DFT results

1. CaSrSb$_{4}$ (P$\bar{1}$, #2), +1% biaxial strain parallel to (001), zero out-of-plane strain: DFT-r2SCAN lowest optical phonon at the zone centre (negative if imaginary) 42.70 cm⁻¹
2. ZrSe2I2 (C2/m): vdW-DF2 lowest optical phonon at the zone centre (negative if imaginary) 40.53 cm⁻¹
3. Lu3Zr2N4 (P-3m1): DFT-PBEsol lowest optical phonon at the zone centre (negative if imaginary) 53.16 cm⁻¹, resistivity from phonons at 300 K (in the basal plane) 39.33 μΩ cm, resistivity from phonons at 300 K (along c) 72.81 μΩ cm, electron-phonon coupling constant λ 0.421, electrons' mean free path at 300 K 4.527 nm
4. AuAgRb$_{2}$Te$_{2}$ (P$\bar{6}$m2, #187), constrained to the K$_{2}$AgAuTe$_{2}$ lattice: DFT-HSE06 lowest optical phonon at the zone centre (negative if imaginary) 37.69 cm⁻¹
5. KBiTi2O6 (P4mm): DFT-PBEsol lowest optical phonon at the zone centre (negative if imaginary) 59.75 cm⁻¹, mean electronic relative permittivity 6.081, long-wavelength refractive index (mean over directions) 2.466
6. Ni$_{5}$Pt (P$\bar{6}$m2, #187), ε$_{biax}$ = +1.5% in the (0001) plane: DFT-r2SCAN (remark: doubtful: the cells may be in different spin or electronic states, so their differences needn't come from the stated change) lowest optical phonon at the zone centre (negative if imaginary) 58.49 cm⁻¹
7. V$_{3}$ZrTi$_{4}$C$_{4}$ (R3m, #160): DFT-PBEsol lowest optical phonon at the zone centre (negative if imaginary) 185.4 cm⁻¹, resistivity from phonons at 300 K (in the basal plane) 96.75 μΩ cm, resistivity from phonons at 300 K (along c) 67.30 μΩ cm, electron-phonon coupling constant λ 0.536, electrons' mean free path at 300 K 2.056 nm
8. TaAl$_{2}$C$_{3}$ (P$\bar{3}$m1, #164): MACE-MPA-0 (machine-learned potential) lowest optical phonon at the zone centre (negative if imaginary) 77.92 cm⁻¹
9. CdSnO$_{3}$ (cadmium metastannate) (Cmcm, #63): DFT-PBEsol lowest optical phonon at the zone centre (negative if imaginary) 67.73 cm⁻¹
10. Bi$_{2}$Sr$_{3}$Se$_{6}$ (R$\bar{3}$m, #166): r²SCAN+rVV10 lowest optical phonon at the zone centre (negative if imaginary) 23.11 cm⁻¹
11. GaAuS$_{2}$ (R$\bar{3}$m, #166): SG4 lowest optical phonon at the zone centre (negative if imaginary) 66.39 cm⁻¹
12. LiCuSc2Te4 (I-42m): DFT-HSE06 lowest optical phonon at the zone centre (negative if imaginary) 44.53 cm⁻¹
13. Na2CaGeCl6 (R3), -2.25% biaxial strain in the (0001) plane: DFT-r2SCAN lowest optical phonon at the zone centre (negative if imaginary) 77.20 cm⁻¹, mean electronic relative permittivity 3.139, long-wavelength refractive index (mean over directions) 1.772, birefringence (extraordinary less ordinary index) 0.021
14. CrNiF$_{6}$ (R$\bar{3}$, #148): SevenNet-0 (machine-learned potential) (remark: not the ground state) lowest optical phonon at the zone centre (negative if imaginary) 64.40 cm⁻¹
15. TiAg$_{4}$Te$_{3}$S (Cm, #8): DFT-PBEsol lowest optical phonon at the zone centre (negative if imaginary) 31.98 cm⁻¹
16. Al$_{3}$AgTi$_{2}$ (R$\bar{3}$m, #166): DFT-HSE06 lowest optical phonon at the zone centre (negative if imaginary) 93.96 cm⁻¹
17. ZrCu$_{2}$Na$_{2}$S$_{4}$ (C2/m, #12): DFT-r2SCAN lowest optical phonon at the zone centre (negative if imaginary) 66.46 cm⁻¹
18. MgY2HfO6 (R-3): MACE-MPA-0 (machine-learned potential) lowest optical phonon at the zone centre (negative if imaginary) 117.7 cm⁻¹
19. Ga$_{2}$InYN$_{4}$ (P3m1, #156): DFT-PBEsol lowest optical phonon at the zone centre (negative if imaginary) 52.45 cm⁻¹
20. DyKTe2 (R-3m, rhombohedral): SevenNet-l3i5 (machine-learned potential) lowest optical phonon at the zone centre (negative if imaginary) 72.36 cm⁻¹
21. CoTi$_{3}$ (Immm, #71), shear strain of +4.5% between the [100] and [001] directions: CHGNet 0.3.0 (machine-learned potential) lowest optical phonon at the zone centre (negative if imaginary) -54.45 cm⁻¹
22. ZrTiY (P3m1, #156), constrained to the YScZr lattice: DFT-PBEsol lowest optical phonon at the zone centre (negative if imaginary) 50.86 cm⁻¹
23. gamma-indium monoselenide (R3m, #160): r²SCAN+D3(BJ) lowest optical phonon at the zone centre (negative if imaginary) 40.55 cm⁻¹, mean lattice thermal conductivity at 300 K 8.717 W/(m K), lattice thermal conductivity across the c axis at 300 K 12.31 W/(m K), lattice thermal conductivity along the c axis at 300 K 1.534 W/(m K), mean lattice thermal conductivity at 300 K with a single isotope of each element 8.899 W/(m K); vs observed: thermal conductivity 8.5 W/(m K) (in the basal plane, 295 K, beam-offset time-domain thermoreflectance), thermal conductivity 0.76 W/(m K) (along c, 295 K, time-domain thermoreflectance)
24. anatase-type ZrO2 (I41/amd), -1.2% biaxial strain in the (110) plane: DFT-r2SCAN lowest optical phonon at the zone centre (negative if imaginary) 125.0 cm⁻¹, mean lattice thermal conductivity at 300 K 15.35 W/(m K), lattice thermal conductivity across the c axis at 300 K 18.47 W/(m K), lattice thermal conductivity along the c axis at 300 K 9.098 W/(m K), mean lattice thermal conductivity at 300 K with a single isotope of each element 15.51 W/(m K); vs observed: unstrained ZrO2 (phase not stated): thermal conductivity 2.1 W/(m K) (ceramic, 298 K), thermal conductivity 1.98 W/(m K) (ceramic)
25. GaInAu$_{2}$Te$_{4}$ (I$\bar{4}$, #82), external pressure of 8 GPa: rev-vdW-DF2 lowest optical phonon at the zone centre (negative if imaginary) -36.67 cm⁻¹
26. ZrScSi$_{2}$As$_{2}$ (P4mm, #99): HISS lowest optical phonon at the zone centre (negative if imaginary) 73.63 cm⁻¹
27. CdZrMg (P4/nmm, #129): DFT-PBEsol lowest optical phonon at the zone centre (negative if imaginary) 57.55 cm⁻¹, resistivity from phonons at 300 K (in the basal plane) 19.27 μΩ cm, resistivity from phonons at 300 K (along c) 53.13 μΩ cm, electron-phonon coupling constant λ 0.581, electrons' mean free path at 300 K 9.289 nm
28. HgSrSi (P6$_{3}$/mmc, #194), +1.6% strain applied along the [0001] axis: DFT-PBEsol lowest optical phonon at the zone centre (negative if imaginary) 47.01 cm⁻¹
29. Ga$_{2}$IrSc (Cmcm, #63), external pressure of 4.5 GPa: DFT-PBEsol lowest optical phonon at the zone centre (negative if imaginary) 60.40 cm⁻¹
30. Al$_{5}$Mn (P$\bar{6}$2m, #189), ε$_{biax}$ = +1.5% in the (0001) plane: PET-OMat-S (machine-learned potential) lowest optical phonon at the zone centre (negative if imaginary) 143.7 cm⁻¹
31. Ca2PdIn (P4/mmm): DFT-r2SCAN lowest optical phonon at the zone centre (negative if imaginary) 68.64 cm⁻¹
32. Cu$_{2}$Cs$_{2}$Cl$_{2}$IBr (Amm2, #38), +4.5% strain along [001], no Poisson relaxation: DFT-PBEsol lowest optical phonon at the zone centre (negative if imaginary) 34.22 cm⁻¹